Compound & Symmetry & System & Functional & Result & lab value \\
\hline
Al2SiO5 & Pnnm & temperature: 300 & Boltzmann equation in r2SCAN & lattice thermal conductivity (κ$_{xx}$ + κ$_{yy}$ + κ$_{zz}$)/3 at 300 K (r2SCAN, BTE) 11.90 W m-1 K-1; smallest principal value of the lattice thermal conductivity tensor at 300 K calculated with the r²SCAN functional 7.80 W m-1 K-1; highest-to-lowest directional ratio of lattice thermal conductivity κ$_l$ at 300 K obtained by solving the BTE with r2SCAN force constants 1.91; average phonon linewidth-to-frequency ratio at 300 K from the Boltzmann transport equation with r2SCAN 1.75 %; r2SCAN BTE coherent share of κ$_{lat}$ at 300 K 6.71 % & thermal conductivity 7.58 W/(m K) (andalusite, 293 K) \\
germania & Pbca & temperature: 300 & Boltzmann equation in r2SCAN & lattice thermal conductivity (κ$_{xx}$ + κ$_{yy}$ + κ$_{zz}$)/3 at 300 K (r2SCAN, BTE) 22.15 W m-1 K-1; smallest principal value of the lattice thermal conductivity tensor at 300 K calculated with the r²SCAN functional 21.5 W m-1 K-1; highest-to-lowest directional ratio of lattice thermal conductivity κ$_l$ at 300 K obtained by solving the BTE with r2SCAN force constants 1.05; average phonon linewidth-to-frequency ratio at 300 K from the Boltzmann transport equation with r2SCAN 0.99 %; r2SCAN BTE coherent share of κ$_{lat}$ at 300 K 2.57 % & GeO2 (P42/mnm): thermal conductivity 52.9 W/(m K) (film, 1100 nm, along c, 300 K, time-domain thermoreflectance) \\
Al$_3$Si$_9$O$_3$N$_{13}$ & P6$_3$/m & temperature: 300, grain: 20 & Boltzmann equation in r2SCAN & lattice thermal conductivity (κ$_{xx}$ + κ$_{yy}$ + κ$_{zz}$)/3 at 300 K (r2SCAN, BTE) 67.33 W m-1 K-1; lowest principal lattice thermal conductivity at 300 K from the phonon Boltzmann equation with r2SCAN force constants 32.06 W m-1 K-1; highest-to-lowest directional ratio of lattice thermal conductivity κ$_l$ at 300 K obtained by solving the BTE with r2SCAN force constants 4.30; average phonon linewidth-to-frequency ratio at 300 K from the Boltzmann transport equation with r2SCAN 0.27 %; r2SCAN BTE coherent share of κ$_{lat}$ at 300 K 3.02 %; direction-averaged κ$_L$ (r2SCAN, 300 K, 20 nm grains) 15.5 W m-1 K-1 & - \\
In2Si2O7 & C2/m & temperature: 300 & Boltzmann equation in r2SCAN & lattice thermal conductivity (κ$_{xx}$ + κ$_{yy}$ + κ$_{zz}$)/3 at 300 K (r2SCAN, BTE) 9.37 W m-1 K-1; smallest principal value of the lattice thermal conductivity tensor at 300 K calculated with the r²SCAN functional 8.10 W m-1 K-1; highest-to-lowest directional ratio of lattice thermal conductivity κ$_l$ at 300 K obtained by solving the BTE with r2SCAN force constants 1.35; average phonon linewidth-to-frequency ratio at 300 K from the Boltzmann transport equation with r2SCAN 1.66 %; r2SCAN BTE coherent share of κ$_{lat}$ at 300 K 2.77 % & - \\